compound	space group	case	lab value	functional	remark	result
Al8Te4Se3S	P3m1, trigonal	fixed Ga8Te4Se3S cell	-	PBE+D3(BJ)	-	harmonic mean of the directional hole effective masses 0.287 m₀
Zr3N4	I-43d, cubic	-	-	GLLB-SC	-	harmonic mean of the directional hole effective masses 1.540 m₀
TiSnS4	P3m1, trigonal	-	-	PBE+D3(BJ)	-	mean atomic volume 20.7 A^3/atom
La4CdOS6	P63mc	-	-	r2SCAN	-	incompressibility 74 GPa
SrPbTi2O6	P4/mmm, tetragonal	-	-	PBE	doubtful	conduction-band effective mass 0.63 m₀
MgCdCl4	-	2D form, in-plane uniaxial ε = +1%, ⊥ shortest lattice translation	-	HSE06@PBE	-	theoretical band gap E_g 5.81 eV
pyrolusite (MnO2)	-	-	volume = 9.25 Å³/atom (diffraction)	PET-OMat-S (machine-learned potential)	-	mean atomic volume 9.8 A^3/atom
MnAsTe3	C2/m, monoclinic	fixed MnPTe3 cell	-	rev-vdW-DF2	-	nearest-neighbor distance averaged over all atoms 2.603 Å; average distance from the As site to its first coordination shell 2.507 Å
ReB	Cmcm, orthorhombic	-	-	r2SCAN	-	mean atomic volume 10.1 A^3/atom
half-Heusler YNiBi	-	-	-	PET-OMat-S (machine-learned potential)	-	incompressibility 81 GPa
W2S3Se	-	2D form	-	PBEsol	doubtful	conduction-band effective mass 0.39 m₀
GeSSe	-	2D form, fixed SnSSe cell	-	HSE06	-	theoretical smallest direct gap 1.351 eV
Hf2Si2SO7	Cm	-	-	PBE	doubtful	conduction-band effective mass 1.73 m₀
MoTe2	P21/m, monoclinic	+4.5% isotropic strain within the (001) plane	-	LDA	-	average DOS within approximately ±0.4 eV of the Fermi level 0.448 states/eV per atom
MgCd2MnS4	Pm, monoclinic	+5.4% shear, axes [100] and [001]	-	HSE06	-	maximum local spin moment 4.461 μ_B
W4Se5Te3	P3m1	-	-	LDA	-	theoretical band gap E_g 0.57 eV
InGa3Al2Sb6	P3m1, trigonal	-	-	SevenNet-0 (machine-learned potential)	-	E_f -0.15 eV per atom
In3GaTe4	I422, tetragonal	+0.75% isotropic strain within the (001) plane	-	vdW-DF	-	mean atomic volume 37.0 A^3/atom
Hf2Ti3N5	C2/m, monoclinic	-1.6% isotropic strain within the (001) plane	-	WC	-	mean atomic volume 10.1 A^3/atom
SnGeSi10	Cm, monoclinic	-2% isotropic strain within the (100) plane	-	r2SCAN	-	theoretical smallest direct gap 0.975 eV
Cd8S3Te5	P3m1, trigonal	under uniaxial strain of -1% in the [0001] direction	-	PBE0@PBE	-	theoretical band gap E_g 1.51 eV
Ru4Pd	P-3m1, trigonal	-	-	PET-OMat-S (machine-learned potential)	-	G_Hill 128.3 GPa; E_VRH 330.4 GPa; elastic stiffness coefficient c11 472.2 GPa; elastic stiffness coefficient c12 166.9 GPa; elastic stiffness coefficient c13 143.3 GPa; elastic stiffness coefficient c33 482.5 GPa
Ti3Co3Ge2Si	P-6, hexagonal	-	-	PBE	-	mean atomic volume 13.6 A^3/atom
NbSiCSn	P3m1, trigonal	-	-	r2SCAN	-	E_f 0.52 eV per atom
MgTi2O4	I4/mmm, tetragonal	-	MgTi2O4 (spinel, Fd-3m): density = 4.05 g/cm³ (pycnometry)	PBE	-	ρ 3.923 g/cc; nearest-neighbor distance averaged over all atoms 1.829 Å; unit-cell parameter a 3.852 Å; unit cell dimension c 10.50 Å; average of the 9 shortest interatomic distances from the Ti site 2.501 Å
Sn5SSe4	Immm, orthorhombic	fixed Ge5SSe4 cell	-	PBEsol	-	average DOS within approximately ±0.2 eV of the Fermi level 0.107 states/eV per atom
MoNi	P4/mmm, tetragonal	-	-	PBEsol	-	elastic stiffness coefficient c13 215.8 GPa; elastic stiffness coefficient c33 336.4 GPa; elastic stiffness coefficient c44 157.8 GPa; Voigt-Reuss-Hill Poisson ratio ν_VRH 0.328; longitudinal sound speed in the polycrystalline material 6.270 km/s; transverse elastic wave velocity in the polycrystal 3.173 km/s
SrFe2HfO6	P4/mmm	-	-	LDA	-	mean atomic volume 9.8 A^3/atom
RbAgCuBr4	P4/nmm, tetragonal	-	-	MACE-MPA-0 (machine-learned potential)	-	G_Hill 9.57 GPa; E_VRH 24.09 GPa; maximum zone-centre phonon frequency ω_max of the modelled cell 204.5 1/cm; ΔE relative to the I-4m2 configuration 30.01 meV/atom; Voigt-Reuss-Hill Poisson ratio ν_VRH 0.258; longitudinal sound speed in the polycrystalline material 2.781 km/s
CsGeBrI2	Cm	-	-	PBE	-	mean atomic volume 45.4 A^3/atom
Hf3Zr2N5	C2/m, monoclinic	under uniaxial strain of -1% in the [100] direction	-	r2SCAN	-	average DOS within approximately ±0.2 eV of the Fermi level 0.311 states/eV per atom; energy difference ΔE with respect to the unstrained lattice 1.186 meV/atom; longitudinal stress in uniaxial tension (+) or compression (−) -3.296 GPa
Hf3ZrO8	P-42m	-1.5% biaxial strain in the (001) plane	-	PET-OMAD-S (machine-learned potential)	-	mean atomic volume 10.7 A^3/atom